silver aluminum tin telluride (AgAlSnTe4) (space group I-4) by DFT-LDA => Debye temperature from elastic wave velocities 181.4 K
dibismuth triselenide (space group P-3m1) by HSE03 => computed band gap 0.83 eV; vs experiment: Bi2Se3 (tetradymite, R-3m): band gap = 0.27 eV (298 K)
fcc platinum by GGA-PBEsol => B_0 290 GPa; vs experiment: bulk modulus = 278 GPa (compressibility)
rubidium silver gold telluride (Rb2AgAuTe2) (space group P-6m2) by GGA-PBEsol (remark: without LO-TO splitting) => highest Γ-point phonon frequency 148 cm^-1
TiV2Si2C5 (space group P3m1) by AM05 => mean atomic volume 11.2 A^3/atom
scandium gallium aluminum germanide (Sc3GaAl3Ge2) (space group P-62m) by r²SCAN => density of states N(E) averaged over approximately E_F ± 0.2 eV 0.402 states/eV per atom
gadolinium cobalt germanide (GdCo2Ge2) (space group I4/mmm) by PBEsol+SOC (remark: not the ground state) => net spin moment 1.41 μB per atom
Li2O (space group Fm-3m) by GGA-PBEsol => mean atomic volume 8.0 A^3/atom; vs experiment: volume = 8.18 Å³/atom (diffraction)
yttrium scandium nitride (YScN2) (space group Pmmn) by PET-OMat-S+D3(BJ) (machine-learned potential) => arithmetic mean of the Voigt and Reuss shear moduli 136.1 GPa, E_Hill 325.0 GPa, Poisson's ratio (Hill) 0.194, longitudinal sound velocity v_l (polycrystalline) 8.272 km s⁻¹, polycrystalline transverse sound velocity 5.095 km s⁻¹, Debye temperature from elastic wave velocities 715.1 K
yttrium nitride (Y2N) (space group R-3m) by r²SCAN (remark: without LO-TO splitting) => highest Γ-point phonon frequency 379 cm^-1
Hg5Se4Te (space group R3m) by HSE => mean atomic volume 30.6 A^3/atom
Hf-Ta-Al compound HfTaAl2 (space group Cmmm) by GGA-PBEsol => lowest zone-centre optic mode frequency (negative when imaginary) 71.68 cm^-1, electron-phonon mass enhancement parameter λ 0.631, average distance an electron travels between collisions at room temperature 6.400 nm
SnPtS3Te (space group P3m1) by LDA (VWN) => computed band gap 0.00 eV
Ta-Mo compound Ta7Mo (space group Cmmm) by EAM (force field) => mean atomic volume 17.7 A^3/atom
lanthanum yttrium iron carbide (LaY3Fe4C4) (space group I4mm) by r²SCAN => lowest zone-centre optic mode frequency (negative when imaginary) 84.84 cm^-1
herzenbergite (stannous sulfide), +3% (001) biaxial strain, out-of-plane dimension fixed by DFT-LDA => energy relative to the unstrained structure 12.07 meV/atom, mean in-plane stress (negative in compression) 2.530 GPa
A15 Nb3Ir by vdW-DF3-opt1 => density of states N(E) averaged over approximately E_F ± 0.2 eV 0.708 states/eV per atom
Cs2SrPb2Se2S2 (space group C2/m) by mTASK => computed band gap 2.60 eV
NiMoP2 (space group P63/mmc) by vdW-DF2 => mean atomic volume 14.8 A^3/atom
AlSiS (space group R-3m), (0001)-plane biaxial strain: +1.5% by r²SCAN+D3(BJ) => relative change in the (0001) interplanar spacing -1.025 %
Y3AuAl3Si2 (space group P-62m) by PET-OMat-S (machine-learned potential) => lowest zone-centre optic mode frequency (negative when imaginary) 87.40 cm^-1
CdZnSe2 (space group R3m), -2% biaxial strain in the (0001) plane by PBEsol on HSE06 bands+SOC => direction-averaged μ_e at room temperature 780.9 cm² V⁻¹ s⁻¹, mean μ_e in the strained plane at room temperature 756.0 cm² V⁻¹ s⁻¹, electron mobility μ_⊥ (perpendicular to the strained plane, T = 300 K) 830.8 cm² V⁻¹ s⁻¹, hole mobility at room temperature averaged over x, y and z 84.40 cm² V⁻¹ s⁻¹, average hole mobility in the strained plane at room temperature 109.9 cm² V⁻¹ s⁻¹, out-of-plane hole mobility at room temperature (normal to the strain plane) 33.41 cm² V⁻¹ s⁻¹
SrPd2SiSb (space group I4mm) by SevenNet-0 (machine-learned potential) => B_0 82 GPa
B2 ruthenium monoaluminide, [111] axis strained uniaxially by -1.5% by GGA-PBEsol (remark: without LO-TO splitting) => highest Γ-point phonon frequency 344 cm^-1
GaAl2BSb4 (space group Pmm2) by GGA-PBEsol (remark: without LO-TO splitting) => highest Γ-point phonon frequency 507 cm^-1
Cs2NaTa3O9 (space group P-3m1) by GGA-PBEsol => B_0 196 GPa
aluminium monoxycarbide (space group P-4m2), +2% (001) biaxial strain, out-of-plane dimension fixed by r²SCAN => energy relative to the unstrained structure 11.05 meV/atom, mean in-plane stress (negative in compression) 7.877 GPa
Sc2InAlN4 (space group P3m1), at 4 GPa by PET-OMAD-S (machine-learned potential) (remark: doubtful: the cell's symmetry or starting geometry may have kept it from a lower structure) => mean atomic volume 13.1 A^3/atom
PbZn3SSe3 (space group P3m1) by GGA-PBEsol => mean atomic volume 24.5 A^3/atom
AgCu2I4 (space group P-42m), -2.4% biaxial strain in the (001) plane by PET-MAD-S 1.6 (machine-learned potential) => mean atomic volume 32.1 A^3/atom
Zr-Cu-Sn compound ZrCuSn (space group P-6m2) by HISS (remark: doubtful: it includes the strain energy of another functional's geometry) => structural energy difference relative to the P63mc form 54.67 meV/atom
Ca2GeO4 (space group Fddd) by PET-OMat-S (machine-learned potential) => lowest zone-centre optic mode frequency (negative when imaginary) 104.1 cm^-1, average κ_L at room temperature 5.448 W/m·K, average lattice thermal conductivity of the isotopically pure crystal at room temperature 5.493 W/m·K; vs experiment: Ca2GeO4 (cunyite, Pnma): thermal conductivity = 0.03 W/(cm K), or 3 W/(m K) (298 K, Cr4+-doped laser crystal)